## ZrTi3O8 (Pm), tantalum-for-titanium substitution (site 3 of 3), 1/6 substitution
LAK results
remark: doubtful: it includes the strain energy of another functional's geometry
substitution energy: 1.26 eV

## zinc monoselenide (ZnSe), film, in (11-20) orientation,, ca. 8 Å thick
HSE06 results
calculated electronic band gap: 3.10 eV

## lithium iodate (LiIO3) (P3)
HSE06 results
calculated maximum bandgap in the neighbourhood of the Fermi energy: 5.201 eV
calculated HOMO-LUMO energy gap ΔE_HL: 5.201 eV
observed: LiIO3 (P63): band gap = 4.43 eV (experimental indirect gap at room temperature)

## CaCdI4 (P2/m)
PET-MAD-S 1.6+D3(BJ) (machine-learned potential) results
min. optical phonon freq. at Γ (imag. as negative): 45.78 cm^-1